GGA-PBEsol gives trigonal Ag$_2$LiCl$_2$Br in P3m1, No. 156 (+3% biaxial strain in the (0001) plane) a unit-cell edge length a of 3.962 Å, a unit-cell edge length c of 9.027 Å, a ρ of 5.054 g/cm³, a mean distance to the closest neighbouring atom of 2.703 Å, a shortest Cl–neighbor distance in the first coordination shell of 2.629 Å and a d$_{max}$ from Cl to its first coordination shell of 2.758 Å.

GGA-PBE predicts that rhombohedral MgZn$_6$Se$_7$ in R3m, No. 160 (-0.8% biaxial strain in the (0001) plane) has a unit-cell edge length a of 4.047 Å, a unit-cell edge length c of 70.44 Å, a ρ of 4.833 g/cm³, a mean distance to the closest neighbouring atom of 2.485 Å, a shortest Se–neighbor distance in the first coordination shell of 2.480 Å and a d$_{max}$ from Se to its first coordination shell of 2.600 Å.

In the lab, unstrained LaCuOSe (P4/nmm) shows a = 4.067, c = 8.797 Å (diffraction). GGA-PBEsol gives tetragonal LaCuOSe in P4/nmm, No. 129 (+3% biaxial strain in the (001) plane) a unit-cell edge length a of 4.137 Å, a unit-cell edge length c of 8.329 Å, a ρ of 6.929 g/cm³, a mean distance to the closest neighbouring atom of 2.438 Å, a shortest Se–neighbor distance in the first coordination shell of 2.498 Å and a d$_{max}$ from Se to its first coordination shell of 2.498 Å.

GGA-PBE predicts that orthorhombic Ho$_4$Ni$_3$Ge$_{12}$ in Pmm2, No. 25 has a unit-cell edge length a of 4.049 Å, a length of lattice vector b of 4.066 Å and a unit-cell edge length c of 21.52 Å.

GGA-PBEsol gives monoclinic Hf$_3$Zr$_3$N$_4$ in Cm, No. 8 (-1% uniaxial strain along [001]) a unit-cell edge length a of 15.70 Å, a length of lattice vector b of 3.220 Å, a unit-cell edge length c of 5.506 Å, a ρ of 10.41 g/cm³, a mean distance to the closest neighbouring atom of 2.244 Å and a shortest Zr–neighbor distance in the first coordination shell of 2.267 Å.

GGA-PBEsol predicts that Sr2RuNbO6 in I4/m (-1.6% biaxial strain in the (001) plane) has a unit-cell edge length a of 5.487 Å, a unit-cell edge length c of 8.041 Å, a ρ of 6.381 g/cm³, a mean distance to the closest neighbouring atom of 2.093 Å, a shortest Ru–neighbor distance in the first coordination shell of 1.972 Å and a d$_{max}$ from Ru to its first coordination shell of 2.022 Å.

GGA-PBE gives orthorhombic La$_2$LuAl$_3$S$_9$ in Cmmm, No. 65 (at 6 GPa) a unit-cell edge length a of 6.442 Å, a length of lattice vector b of 19.64 Å, a unit-cell edge length c of 4.526 Å, a ρ of 4.768 g/cm³ and a mean distance to the closest neighbouring atom of 2.408 Å.

GGA-PBE gives orthorhombic CuGe$_3$Te$_4$ in Cmmm, No. 65 a unit-cell edge length a of 8.260 Å, a length of lattice vector b of 11.74 Å, a unit-cell edge length c of 4.151 Å, a ρ of 6.533 g/cm³, a mean distance to the closest neighbouring atom of 2.892 Å and a shortest Ge–neighbor distance in the first coordination shell of 2.929 Å.